Calculations on Nb6Cu3Ag [Amm2] (-0.75% biaxial strain in the (010) plane) with r2SCAN meta-GGA yield a density of states within about 0.2 eV of the Fermi energy of 0.571 states/eV per atom, a ΔE vs. the undeformed cell of 1.629 meV per atom and an average in-plane stress (tensile positive) of -2.283 GPa.
With DFT (PBEsol), we obtain for W8NbMo intermetallic [P-1] (-1.5% biaxial strain parallel to (001)) (remark: doubtful) a density of states within about 0.2 eV of the Fermi energy of 0.462 states/eV per atom.
Calculations on Ta2Li intermetallic [P21/m] (under 20 GPa) with HSE06 hybrid DFT yield a density of states within about 0.2 eV of the Fermi energy of 0.595 states/eV per atom.
With DFT (PBEsol), we obtain for MoPd2 intermetallic [Immm] a polycrystalline shear wave velocity of 3.116 km s⁻¹ and an elastic-constant Debye temperature T_D of 425.0 K.
With HSE03, we obtain for alpha-Ti a density of states within about 0.2 eV of the Fermi energy of 0.664 states/eV per atom and an avg. Fermi velocity v_F of 3.757 10⁵ m/s.
Calculations on BaCu2Al intermetallic [C2/m] with DFT-LDA (remark: doubtful: the k-mesh, or the interpolation on it, may be too coarse) yield a density of states within about 0.4 eV of the Fermi energy of 0.623 states/eV per atom.
Experimentally, ThO2 (Fm-3m) has a volume of 14.57 Å³/atom (diffraction). Calculations on cubic ThO2 with DFT (PBEsol) yield a volume per atom of 14.3 Å^3/atom.
With DFT (PBEsol), we obtain for Sr2PdSn3 intermetallic [Cm] a volume per atom of 26.8 Å^3/atom.
With HSE06 hybrid DFT, we obtain for Sr2AuAg [P4/mmm] a volume per atom of 29.9 Å^3/atom.
As measured, MgO2 (Pa-3) has an optical gap of 4.41 eV (nanostructure, UV-Vis absorption). With evGW0@PBEsol, we obtain for MgO2 [Pa-3] (-3% biaxial strain in the (001) plane, other dimensions held) a calculated bandgap energy of 8.19 eV.
With DFT (PBEsol), we obtain for BeK2Rb2AsP [R3m] (uniaxially strained by -1% along [11-20]) a frequency of the lowest Γ-point optical mode (negative values denote imaginary frequencies) of 38.73 cm-1.
Experimentally, Cd0.2Zn0.8Se (alloy, zincblende, F-43m) has a band gap of 2.37 eV (film, 300 K, spectroscopic ellipsometry). Calculations on ordered Cd0.2Zn0.8Se [R3m] (-2.25% biaxial strain parallel to (0001)) with revM11 (remark: doubtful: the k-mesh, or the interpolation on it, may be too coarse) yield a calculated lowest direct band-gap energy E_dir of 7.757 eV.
With r2SCAN+D3(BJ)-ATM+SOC, we obtain for beryllium cadmium zinc telluride (BeCdZn2Te4) [R3m] an average electron effective mass of 0.13 m0.
With r2SCAN meta-GGA, we obtain for Y3O4I [P4/mmm] an average electron effective mass of 0.84 m0.
Calculations on Ca2CoPt3 intermetallic [C2/m] with PET-OMat-S (machine-learned potential) yield an arithmetic mean of the Voigt and Reuss shear moduli of 55.35 GPa, a Young's modulus (Voigt–Reuss–Hill average) of 143.0 GPa, a polycrystalline Poisson's ratio ν (Hill average) of 0.292, a longitudinal acoustic velocity (polycrystalline average) of 4.108 km s⁻¹, a polycrystalline shear wave velocity of 2.228 km s⁻¹ and an elastic-constant Debye temperature T_D of 282.5 K.
With HSE06 hybrid DFT, we obtain for Au4AgSn3 intermetallic [Pmm2] (uniaxially strained by -2% along [001]) a density of states within about 0.2 eV of the Fermi energy of 0.345 states/eV per atom, a ΔE vs. the undeformed cell of 1.408 meV per atom and a uniaxial normal stress (compression negative) of -0.992 GPa.
Calculations on La2Zn2Sn intermetallic [Immm] with BEEF-vdW yield an E_form of -0.48 eV/atom.
Calculations on potassium lithium oxide (KLiO) [P4/nmm] with DFT (PBEsol) yield a volume per atom of 12.8 Å^3/atom.
Calculations on magnesium sulfide (MgS2) [Pa-3] (+1% biaxial strain parallel to (001)) with DFT (PBEsol) yield a frequency of the lowest Γ-point optical mode (negative values denote imaginary frequencies) of 112.8 cm-1, a direction-averaged lattice contribution to the thermal conductivity at 300 K of 9.232 W/(m·K) and an isotropic average of the lattice thermal conductivity tensor at 300 K in the absence of isotopic disorder of 9.410 W/(m·K).
With DFT (PBEsol), we obtain for KNO2 [Imm2] a calculated bandgap energy of 2.48 eV.
Calculations on ZrVO4 [Pc] with PBEsol+DMFT yield a largest local d moment surviving at long times in the paramagnet of 0.982 μ_B and a largest instantaneous d-shell magnetic moment of 1.545 μ_B.
With BEEF-vdW, we obtain for CF4 phase II (under 4 GPa) a calculated lowest direct band-gap energy E_dir of 9.847 eV.
Calculations on CsBe4As3 [P4/mmm] with TPSS yield a calculated lowest direct band-gap energy E_dir of 0.801 eV.
Calculations on Hg3Cd2S3Se2 [Imm2] with AM05 (remark: doubtful: it includes the strain energy of another functional's geometry) yield an E_form of -0.33 eV/atom.